Computed values

formula & symmetry & theory & average volume per atom [Å³ per atom] & experiment \\
\hline
titanite-type AlCaSiO₄F & - & r2SCAN0 & 10.6 & volume 10.76 Å³/atom (diffraction) \\
RhNi₂Nd₂ & Cmce & r2SCAN & 19.1 & - \\
PuB₂C & R-3m & r2SCAN & 11.5 & - \\
monazite-type calcium selenate & - & r2SCAN & 13.1 & - \\